Calculated properties

Formula; Symmetry; Case; Theory; Remark; Result; expt.
MnBC; P-6m2; -; MACE-MPA-0 (machine-learned potential); -; lowest optical phonon frequency at Γ (imaginary shown as negative) 161.3 cm-1; -
TaNbMo2Al12; Pmmm; -1.5% biaxial strain in the (001) plane; PET-OMat-S (machine-learned potential); -; volume per atom 15.2 Å³ per atom; -
CdInGaTe4; P222; -; MACE-MPA-0 (machine-learned potential); -; lowest optical phonon frequency at Γ (imaginary shown as negative) 40.13 cm-1; -
HfGe2SiO8; C2; -; GGA-PBE; doubtful; directionally averaged hole effective mass (harmonic mean) 4.149 m₀; -
CdSnPbCl6; P312; -; WC; -; electron effective mass m* 0.37 m₀; -
RhPtAl2; P4/mmm; -; GGA-PBEsol; -; "density of electronic states g(E) within roughly 0.2 eV on either side of the Fermi level 0.392 states/eV per atom; average band velocity magnitude at E_F 5.893 10⁵ m/s; elastic constant C11 216.7 GPa; elastic constant C12 236.6 GPa; elastic constant C13 159.0 GPa; elastic constant C33 331.8 GPa"; -
Na2Hf3Cl8; R3m; on the lattice of Na2Ti3Cl8; r²SCAN; -; "⟨d_NN⟩ 2.574 Å; average distance from the Hf site to its 8 nearest neighbors 2.655 Å"; -
Sc2AlN3; Immm; +3% biaxial strain in the (001) plane; r²SCAN+rVV10; doubtful; electron effective mass m* 0.36 m₀; -
greenockite (cadmium sulfide); -; +2.4% biaxial strain in the (0001) plane; GGA-PBEsol; doubtful; static ε_r 10.1; unstrained CdS (P63mc): static permittivity 9.5 (298 K)
Ga2AlAs2Sb; I-4m2; -; GGA-PBE; without LO-TO splitting; ω_max(Γ) 345 cm-1; -
Zn2STe; P3m1; -0.75% biaxial strain in the (11-20) plane; LDA; without LO-TO splitting; ω_max(Γ) 318 cm-1; -
NbReTe4; P-6m2; -; rev-vdW-DF2; -; "density 8.431 g/cm3; ⟨d_NN⟩ 2.753 Å; unit-cell parameter a 3.654 Å; unit-cell parameter c 13.45 Å; average distance from the Nb site to its 6 nearest neighbors 2.798 Å"; -
Ca4Bi2PN; Amm2; -; PET-MAD-S 1.6 (machine-learned potential); -; E_form -0.90 eV per atom; -
HfZrN2; P-6m2; +0.5% uniaxial strain along [1-100]; optB86b-vdW; -; volume per atom 11.8 Å³ per atom; -
HgBa2CdO4; P4/mmm; -; SevenNet-l3i5 (machine-learned potential); -; "elastic constant C44 3.61 GPa; ν (Hill average) 0.364"; -
WZ indium phosphide; -; +1% uniaxial strain along [0001]; r²SCAN+D4; without LO-TO splitting; ω_max(Γ) 332 cm-1; unstrained InP (zinc blende, F-43m): highest zone-centre phonon 302 cm⁻¹ (confocal micro-Raman)